{"compound": "Zn5S4Se", "space_group": "R3m", "method": "DFT (PBE)", "mean atomic volume [Å^3/atom]": 20.8}
{"compound": "BiSbSeTe2", "space_group": "Cm", "system": "+1% biaxial strain in the (001) plane", "method": "PET-MAD-S 1.6+D3(BJ) (machine-learned potential)", "mean atomic volume [Å^3/atom]": 32.2}
{"compound": "LuGa2AlO6", "space_group": "R3", "method": "revPBE", "mean atomic volume [Å^3/atom]": 10.8}
{"compound": "ordered Cd0.5Zn0.5Te", "space_group": "P3m1", "method": "DFT (PBEsol)", "mean atomic volume [Å^3/atom]": 30.7}
{"compound": "potassium tantalum niobium oxide (K2TaNbO6)", "space_group": "Fm-3m", "method": "LAK", "mean atomic volume [Å^3/atom]": 13.0}
{"compound": "tungsten chromium silicide (WCr2Si6)", "space_group": "C222", "system": "+2% biaxial strain in the (001) plane", "method": "MACE-MPA-0+D3(BJ) (machine-learned potential)", "mean atomic volume [Å^3/atom]": 12.5}
{"compound": "rhombohedral AlLaO3", "space_group": "R-3c", "system": "+1.6% uniaxial strain along [1-100]", "method": "MACE-MPA-0 (machine-learned potential)", "mean atomic volume [Å^3/atom]": 11.3, "measured": "unstrained AlLaO3 (R-3c): volume = 10.85 Å³/atom (diffraction)"}
{"compound": "CGe3Si4", "space_group": "P-43m", "method": "DFT-LDA", "mean atomic volume [Å^3/atom]": 17.8}
{"compound": "lutetium silver zinc phosphide (LuAgZnP2)", "space_group": "P3m1", "method": "DFT-LDA", "mean atomic volume [Å^3/atom]": 17.6}
{"compound": "monoclinic HfO2", "space_group": "P2_1/c", "method": "DFT (PBE)", "mean atomic volume [Å^3/atom]": 11.8, "measured": "volume = 11.53 Å³/atom (diffraction)"}
{"compound": "ReS2SnTe2", "space_group": "Imm2", "system": "-0.5% biaxial strain in the (100) plane", "method": "PET-OMat-S (machine-learned potential)", "mean atomic volume [Å^3/atom]": 28.4}
{"compound": "cesium manganese chloride (CsMnCl3)", "space_group": "R-3m", "system": "-3% uniaxial strain along [1-100]", "method": "PET-OMat-S (machine-learned potential)", "remark": "not the ground state", "mean atomic volume [Å^3/atom]": 28.8, "measured": "unstrained CsMnCl3 (R-3m): volume = 27.94 Å³/atom (diffraction)"}
{"compound": "beta-BeO", "system": "+1% biaxial strain in the (001) plane", "method": "DFT (PBE)", "mean atomic volume [Å^3/atom]": 7.4, "measured": "unstrained BeO (P42/mnm): volume = 6.97 Å³/atom (diffraction)"}
{"compound": "lead titanium oxide (PbTiO3)", "space_group": "Amm2", "method": "DFT (PBEsol)", "mean atomic volume [Å^3/atom]": 12.3, "measured": "PbTiO3 (P4mm): volume = 12.68 Å³/atom (298 K, diffraction)"}
{"compound": "indium gallium aluminum nitride (In2GaAlN4)", "space_group": "P3m1", "system": "-0.8% biaxial strain in the (0001) plane", "method": "DFT (PBEsol)", "mean atomic volume [Å^3/atom]": 13.0}
{"compound": "hafnium platinum selenide (HfPtSe4)", "space_group": "P2/m", "system": "+1.5% uniaxial strain along [001]", "method": "PBE+D3(BJ)", "mean atomic volume [Å^3/atom]": 22.6}